Computed values

Formula; Symmetry; Case; Functional; Result; lab value
LiAuS; Cmcm; -; GGA-PBEsol; average electron effective mass 0.39 m_0; -
Si; Ia-3; -1.2% uniaxial strain along [111]; r²SCAN; volume per atom 18.2 Å3/atom; unstrained Si (Ia-3): volume = 18.26 Å³/atom (diffraction)
Cr₂Ni; Fmmm; -; GGA-PBEsol; volume per atom 10.8 Å3/atom; -
SrAgBi; Cmc2₁; -; HSE; theoretical band gap 0.00 eV; -
HfMn₃CuZn; R3m; -; vdW-DF2; enthalpy of formation -0.03 eV atom⁻¹; -
CaGa₂As₂O₇; R32; -; TASK; theoretical minimum direct band gap 5.450 eV; -
Sc2Au2CuAg; I4/mmm; -; GGA-PBEsol; theoretical band gap 0.00 eV; -
B4P2AsSb; P-4m2; -4.5% uniaxial strain along [001]; GLLB-SC; theoretical minimum direct band gap 0.794 eV; -